Computed values

compound & space group & system & method & volume [Å^3/atom] & experimental value \\
\hline
Ni$_{2}$HfP$_{2}$ & I4/mmm, no. 139 & - & BEEF-vdW & 13.0 & - \\
ZrNb3Al2C2 & P3m1 & - & optB88-vdW & 15.3 & - \\
Zn$_{2}$YLaCa$_{2}$ & Pm, no. 6 & - & r2SCAN meta-GGA & 29.6 & - \\
Hf2ZrTiSe8 & C2/m & - & r²SCAN+rVV10 & 24.6 & - \\
Rb2PtS2 & Immm & - & r2SCAN meta-GGA & 26.4 & volume = 26.33 Å³/atom (diffraction) \\
CdRb$_{4}$P$_{2}$ & R$\bar{3}$m, no. 166 & - & optB88-vdW & 39.6 & - \\
ZrNbV4 & F-43m & -0.5% uniaxial strain along [111] & r2SCAN meta-GGA & 15.7 & - \\
NbLuO$_{4}$ & P4/nbm, no. 125 & - & HSE06 hybrid DFT & 11.8 & - \\